| Crystal | Symmetry | System | Functional | Remark | Result | observed |
|---|---|---|---|---|---|---|
| monoclinic CoPt$_{2}$Ni$_{8}$ | C2/m | ε$_{biax}$ = -0.5% in the (010) plane | HISS | - | calculated energy band gap 0.00 eV | - |
| orthorhombic Rh$_{3}$Pt$_{4}$ | Immm | at p = 8 GPa | MGGAC | - | density of states within about 0.2 eV of the Fermi energy 1.614 states/eV per atom | - |
| rhombohedral In$_{2}$Ga$_{2}$SeTe$_{3}$ | R3m | ε$_{biax}$ = -3.6% in the (0001) plane | SevenNet-l3i5 (machine-learned potential) | - | volume per atom 26.7 Å3/atom | - |
| orthorhombic B$_{3}$Al$_{4}$As$_{6}$Bi | Imm2 | - | HLE17 | - | density of states within about 0.4 eV of the Fermi energy 0.096 states/eV per atom | - |
| tetragonal V$_{7}$Co | I4/mmm | - | r²SCAN | - | length of lattice vector a 4.149 angstrom; c 11.80 angstrom; calculated density 6.795 g/cm³; mean NN distance 2.531 angstrom | - |
| NbRu2Ni3Al4 | P4mm | - | WC | - | density of states within about 0.2 eV of the Fermi energy 0.573 states/eV per atom | - |
| orthorhombic SO$_{2}$ | Aea2 | at p = 0.5 GPa | HSE06+D3 | - | largest S–ligand distance in the first coordination shell 1.423 angstrom; (V − V$_{0}$)/V$_{0}$ -5.857 % | - |
| rhombohedral CaZnCdTeO$_{6}$ | R3 | - | HSE | - | length of lattice vector a 5.524 angstrom; c 14.19 angstrom; calculated density 5.864 g/cm³; mean NN distance 1.998 angstrom | - |
| rhombohedral AgSn | R-3m | - | PET-MAD-S 1.6 (machine-learned potential) | - | relative energy E$_{rel}$ vs. the CsCl-type polymorph -75.15 meV per atom | - |
| KBiSTe | R3m | - | HSE | doubtful | hole effective mass m$_{h}$* harmonically averaged over directions 1.271 mₑ | - |
| triclinic Ta$_{10}$Nb$_{3}$ | P-1 | at p = 12 GPa | r²SCAN | - | volume per atom 17.1 Å3/atom | - |
| tetragonal Tl$_{2}$MnSnTe$_{4}$ | I-42m | - | rSCAN | - | largest local spin magnetic moment μ$_{spin}$ 4.283 μ_B | - |
| triclinic Zr$_{2}$Mo$_{3}$WO$_{16}$ | P1 | - | r²SCAN | - | volume per atom 13.1 Å3/atom | - |
| orthorhombic Cd$_{3}$SiO | Imma | - | LDA | - | density of states within about 0.2 eV of the Fermi energy 0.197 states/eV per atom | - |
| monoclinic C$_{6}$H$_{3}$F$_{3}$ | C2/c | - | r2SCAN+D4 | - | volume per atom 10.8 Å3/atom | volume 11.65 Å³/atom (233 K, diffraction) |
| monoclinic WInOCl$_{4}$ | C2/m | - | rev-vdW-DF2 | - | volume per atom 22.9 Å3/atom | - |